Simulation summary

## monoclinic N2O3S3Tl2 (space group #6)
PBEsol results
formation enthalpy: -0.15 eV atom⁻¹

## rhombohedral AgCrS2 (silver chromium disulfide) (space group #160), under uniaxial strain of -0.75% in the [1-100] direction
PBEsol results
c-axis lattice parameter: 20.04 Å
theoretical density: 5.356 g cm⁻³
mean NN distance: 2.370 Å
shortest S nearest-neighbour distance: 2.348 Å
longest S–X distance (X = first-shell neighbor): 2.645 Å
avg. transverse strain ε_T: 0.208 %
experimental value: unstrained AgCrS2 (rhombohedral, R3m): a = 3.498, c = 20.537 Å (300 K, hexagonal setting, neutron powder diffraction)

## rhombohedral GeO2Pd (space group #166), (0001) biaxial strain, ε = +1.2%
MACE-MPA-0 (machine-learned potential) results
strain energy per atom: 1.661 meV per atom
half-trace of the in-plane stress tensor (compression negative): 1.779 GPa

## tetragonal OPPbY (space group #123)
MACE-MPA-0 (machine-learned potential) results
K_0: 96 GPa

## orthorhombic AlAs3Ga2 (space group #44), under uniaxial strain of +1.6% in the [010] direction
PET-OMat-S (machine-learned potential) results
strain energy per atom: 1.855 meV per atom
σ_uniaxial (tensile > 0): 1.560 GPa

## BrMg2P, isolated sheet
LAK results
remark: doubtful
ionisation energy: 4.52 eV

## rock salt rubidium bromide (space group #225)
r2SCAN results
volume: 41.5 Å3/atom
experimental value: volume = 40.65 Å³/atom (diffraction)

## chalcopyrite AISe, (001) biaxial strain, ε = +2%
PBEsol results
softest optical mode frequency at q = 0 (negative if unstable): 26.10 cm-1

## trigonal LuO3Y (space group #156)
MS2 results
formation enthalpy: -3.77 eV atom⁻¹

## orthorhombic Hf3Ta (space group #25)
PBE results
calculated VBM–CBM gap: 0.00 eV

## orthorhombic Mn2Ni5Pt (space group #65), uniaxial [100] strain of +2%, laterally clamped
PBEsol results
magnetic moment per atom: 1.18 Bohr magnetons per atom

## tetragonal Nb2Ru7Ta5 (space group #123), (001) biaxial strain, ε = +3%
PBEsol results
out-of-plane strain ε_⊥ for the (001) orientation: -3.750 %

## orthorhombic GeHf2O6 (space group #71)
r2SCAN results
conduction-band effective mass: 0.55 mₑ

## tetragonal ordered Sc0.6In0.4N (space group #139), (110) biaxial strain, ε = -0.75%
PBEsol results
volume: 11.7 Å3/atom

## tetragonal ordered AlP0.75As0.25 (space group #121), (001) biaxial strain, ε = +1%
WC results
remark: doubtful
conduction-band effective mass: 0.30 mₑ

## CaZnO2 (space group P-4m2), -0.75% biaxial strain in the (001) plane
rigid-ion Morse (force field) results
remark: doubtful: it relaxed to a cell whose proportions differ from the given one's by over 8%
strain energy per atom: 1.231 meV per atom
half-trace of the in-plane stress tensor (compression negative): -2.019 GPa

## orthorhombic Ag3Cu2NiPb2 (space group #38)
PBEsol results
near-Fermi-level density of states (DOS, window half-width ≈ 0.2 eV): 0.386 states/eV per atom

## Mn2CoNi5 (space group Pmmm)
MEAM (force field) results
isotropic shear modulus μ (Hill approximation): 73.00 GPa
Young's modulus E in the Hill approximation: 192.8 GPa
ν_VRH: 0.320
polycrystalline longitudinal sound velocity: 5.695 km s⁻¹
transverse sound velocity v_t of the polycrystalline aggregate: 2.929 km s⁻¹
θ_D^el: 435.5 K

## GeTiO3 (space group Pm-3m)
LDA (VWN) results
remark: doubtful
conduction-band effective mass: 0.59 mₑ

## hexagonal Hf2N2S (space group #194), (0001) biaxial strain, ε = -3%
HSE06@PBE results
calculated VBM–CBM gap: 1.93 eV

## monoclinic Re2S7SeV2 (space group #6)
optB88-vdW results
remark: doubtful: it includes the strain energy of another functional's geometry
formation enthalpy: -0.76 eV atom⁻¹

## monoclinic ordered Ge0.3125Si0.6875 (space group #6), (010) biaxial strain, ε = +2%
Tersoff (force field) results
volume: 21.4 Å3/atom

## monoclinic Al2InN3 (space group #9)
PBEsol results
volume: 11.9 Å3/atom

## orthorhombic Be3CdSeTe3 (space group #25)
PBEsol results
m_h* (harmonic average over directions): 0.288 mₑ
isotropic shear modulus μ (Hill approximation): 31.57 GPa
Young's modulus E in the Hill approximation: 80.15 GPa
ν_VRH: 0.269
polycrystalline longitudinal sound velocity: 4.332 km s⁻¹

## LiHTa2O6 (space group R3), at 20 GPa
PBE results
a: 4.741 Å
c-axis lattice parameter: 13.80 Å
theoretical density: 8.638 g cm⁻³
mean NN distance: 1.700 Å
shortest H nearest-neighbour distance: 1.473 Å
longest H–X distance (X = first-shell neighbor): 1.473 Å

## NiAgCo2 (space group P4/mmm)
PBE results
volume: 12.6 Å3/atom

## trigonal AlCNbTi (space group #164), under uniaxial strain of +1.2% in the [0001] direction
PET-OMAD-S (machine-learned potential) results
volume: 14.1 Å3/atom

## AuIn2Sn2 (space group C2/m)
PBE results
a: 11.97 Å
lattice constant b: 3.367 Å
c-axis lattice parameter: 8.614 Å
theoretical density: 8.589 g cm⁻³
mean NN distance: 3.003 Å
interaxial angle β in the conventional cell: 132.3 deg

## tetragonal CdO2Sn (space group #99), in the unit cell of SnZnO2
HSE06@PBE results
calculated E_g (direct): 1.538 eV

## trigonal MgO6Zn5 (space group #156), (0001) biaxial strain, ε = +2%
PBEsol results
volume: 12.1 Å3/atom

## monoclinic CoCuTi2 (space group #6)
TPSS results
remark: doubtful: it includes the strain energy of another functional's geometry
formation enthalpy: -0.20 eV atom⁻¹

## hexagonal GaP (gallium monophosphide) (space group #186), in the unit cell of GaAs
HSE06 results
calculated VBM–CBM gap: 1.22 eV
experimental value: GaP (wurtzite, P63mc): band gap = 2.13 eV (nanostructure, 4 K)